* Ba<sub>2</sub>V<sub>2</sub>Se<sub>2</sub>OF<sub>2</sub> in I4/mmm, +0.75% [100] uniaxial strain: r2SCAN+D3(BJ) (remark: not the ground state) V/N 19.1 Å³/atom
* ordered InAs<sub>0.5</sub>Sb<sub>0.5</sub> in P4/nmm: DFT-HSE06 density of states N(E) averaged over approximately E<sub>F</sub> ± 0.2 eV 0.303 states/eV per atom
* moncheite (platinum ditelluride), -1.6% equibiaxial strain in (0001): DFT-PBEsol (remark: doubtful: it relaxed to a cell whose proportions differ from the given one's by over 8%; without LO-TO splitting) highest-frequency Γ mode without LO–TO splitting 176 cm⁻¹
* CoPt<sub>4</sub> in I4/mmm: mTASK density of states N(E) averaged over approximately E<sub>F</sub> ± 0.4 eV 1.011 states/eV per atom, degree of spin polarisation around E<sub>F</sub> -32.30 %, largest local magnetic moment (spin contribution) 2.347 Bohr magnetons
* Ge<sub>3</sub>S<sub>4</sub>Se<sub>2</sub> in C2/m: DFT (LDA) (remark: doubtful: it includes the strain energy of another functional's geometry) E<sub>form</sub> -0.28 eV atom⁻¹
* HfPt<sub>2</sub> in I4/mmm: DFT-PBEsol (remark: without LO-TO splitting) highest-frequency Γ mode without LO–TO splitting 153 cm⁻¹
* RbKPdBr<sub>4</sub> in Pmmm, at p = 1.5 GPa: DFT-r2SCAN lowest zone-center optical phonon frequency (negative if imaginary) 63.13 cm⁻¹
* ordered In<sub>0.75</sub>Ga<sub>0.25</sub>Sb in Pmm2: PET-MAD-S 1.6 (machine-learned potential) (remark: without LO-TO splitting) highest-frequency Γ mode without LO–TO splitting 201 cm⁻¹
* NiNbTe in P3m1: rVV10 lowest zone-center optical phonon frequency (negative if imaginary) 124.6 cm⁻¹
* Y3Ag2 in Cmmm: DFT (LDA) density of states N(E) averaged over approximately E<sub>F</sub> ± 0.2 eV 1.015 states/eV per atom
* Ca<sub>2</sub>N<sub>2</sub>Cl in C2/c: PET-OMAD-S (machine-learned potential) lowest zone-center optical phonon frequency (negative if imaginary) 90.16 cm⁻¹
* BiSbIn<sub>2</sub>O<sub>6</sub> in Pmn2<sub>1</sub>, +2% strain along [001], no Poisson relaxation: DFT-r2SCAN strain-induced change in total energy 3.266 meV per atom, uniaxial stress (+ tensile, − compressive) 3.768 GPa
* Sr3N2 in R-3c: DFT-PBEsol lowest zone-center optical phonon frequency (negative if imaginary) 89.79 cm⁻¹, average lattice thermal conductivity at room temperature 3.775 W m⁻¹ K⁻¹, κ<sub>ph</sub>(300 K) perpendicular to the c axis 3.574 W m⁻¹ K⁻¹, c-axis lattice thermal conductivity at room temperature 4.177 W m⁻¹ K⁻¹, average κ<sub>L</sub> at room temperature (isotopically pure) 3.782 W m⁻¹ K⁻¹
* CaAuAgIn in F-43m: PET-OMAD-S (machine-learned potential) polycrystalline longitudinal sound velocity 3.230 km/s, v<sub>t</sub> (polycrystal) 1.504 km/s, θ<sub>D</sub> from the mean sound velocity 184.2 K
* AlB2-type HfB2 in P6/mmm, +0.75% biaxial strain in the (10-10) plane: OFR2 density of states N(E) averaged over approximately E<sub>F</sub> ± 0.2 eV 0.095 states/eV per atom, strain-induced change in total energy 1.936 meV per atom, average in-plane normal stress (+ tensile, − compressive) 4.549 GPa
* CdHg4SeS2Te2 in Cm: DFT-r2SCAN V/N 30.2 Å³/atom
* Ir3Ni in R-3m: DFT (LDA) total magnetic moment per atom 0.00 μB/atom
* TaNb<sub>2</sub>Cu<sub>6</sub>In<sub>3</sub> in Cmmm: DFT-HSE06 E<sub>form</sub> 0.07 eV atom⁻¹
* chalcopyrite-type ZGP, +0.5% equibiaxial strain in (110): DFT-PBEsol (remark: doubtful) ε<sub>s</sub> 14.0; vs expt.: unstrained ZnGeP2 (chalcopyrite, I-42d): static permittivity = 11.48
* Ca<sub>3</sub>ZnO<sub>4</sub> in Pm: DD-r2SCANH calculated electronic band gap 4.52 eV
* SnBr2 in C2/m, -1.5% uniaxial strain along [100]: DFT (LDA) lowest zone-center optical phonon frequency (negative if imaginary) 31.40 cm⁻¹
* AgCu in Pmma: PBEsol+D3(BJ) density of states N(E) averaged over approximately E<sub>F</sub> ± 0.2 eV 0.320 states/eV per atom, mean magnitude of the group velocity on the Fermi surface 9.960 10⁵ m/s
* Tl<sub>2</sub>CdZnF<sub>6</sub> in P4/mmm: DFT-r2SCAN unit-cell parameter a 4.300 Å, unit-cell edge length c 8.456 Å, mass density 7.441 g/cc, average nearest-neighbor distance 2.245 Å, d<sub>min</sub>(F–first shell) 1.943 Å, longest center-to-vertex distance in the F coordination polyhedron 2.150 Å
* Mg2ScZrAu2Cu2 in P-4m2: DFT-PBEsol (remark: without LO-TO splitting) highest-frequency Γ mode without LO–TO splitting 278 cm⁻¹
* In3As2 in R-3m: DFT-PBEsol bulk modulus K 58 GPa
* MnPtSe<sub>4</sub> in P-1: r2SCAN+rVV10 E<sub>form</sub> -0.54 eV atom⁻¹
* NbTi3C4 in Pmmm: DFT-r2SCAN E<sub>form</sub> -0.99 eV atom⁻¹
* MgCdZn<sub>2</sub>Te<sub>4</sub> in R3m: DFT (LDA) m<sub>e</sub>* 0.09 mₑ
* NaBa2AgBr6 in R3: DFT-PBEsol (remark: doubtful) orientationally averaged effective hole mass (harmonic average) 2.418 mₑ
* RbGaBrCl2 in P1: DFT (LDA) m<sub>e</sub>* 0.83 mₑ
* ZrMo<sub>2</sub>C in Cmmm, fixed ZrTa<sub>2</sub>C cell: DFT-r2SCAN density of states N(E) averaged over approximately E<sub>F</sub> ± 0.2 eV 0.874 states/eV per atom, mean magnitude of the group velocity on the Fermi surface 3.123 10⁵ m/s, isotropically averaged Drude plasma energy 4.294 eV, direction-averaged ρλ 10.30 10⁻¹⁶ Ω m²
* ordered Mg<sub>0.25</sub>Zn<sub>0.75</sub>O in P-4m2, (001) biaxial strain, ε<sub>∥</sub> = +3%, ε<sub>⊥</sub> = 0: vdW-DF2 calculated electronic band gap 1.04 eV; vs expt.: Mg0.25Zn0.75O (alloy, wurtzite, P63mc): band gap = 3.8 eV (film, 300 K, optical absorption)